Crystal; Symmetry; Theory; Volume [A^3/atom]; measured
Ti2WIn; No. 225; r2SCAN; 17; -
hexagonal WC; -; r2SCAN; 10; volume 10.38 Å³/atom (300 K, diffraction)
ScZrTiOs3; No. 139; r2SCAN; 16; -
Pb4ZrTi3O12; I4mm; r2SCAN; 13; -
KYC3; No. 59; r2SCAN; 18; -
CaY6Te8; No. 225; r2SCAN+rVV10; 31; -
TiNi9Ge2; No. 164; r2SCAN; 11; -
Ti4W2O; No. 227; r2SCAN; 15; -
Ga4Ti7O20; C2/m; r2SCAN; 11; -
Ta6CN2; P312; r2SCAN+rVV10; 13; -